AlN, 2D sheet; DFT (r2SCAN); theoretical band-gap energy: 3.46 eV
In₄AlP₅ (R3m), same cell size and shape as In₄AlAs₅; DFT-PBEsol; theoretical band-gap energy: 0.31 eV; vs measured: Al0.2In0.8P (P63mc): band gap 1.8 eV (nanostructure, 300 K, broad cathodoluminescence peak assigned to the shell)